First-principles data

Nb2CAs MAX phase | BLYP (remark: without LO-TO splitting) | highest zone-center phonon frequency 553 cm⁻¹
rutile FeF2 in P42/mnm | r2SCAN+D4 | spin moment of Fe 3.39 μB [observed: ordered moment = 3.93 μB (rutile, single crystal, for Fe, high-energy nonresonant magnetic x-ray diffraction)]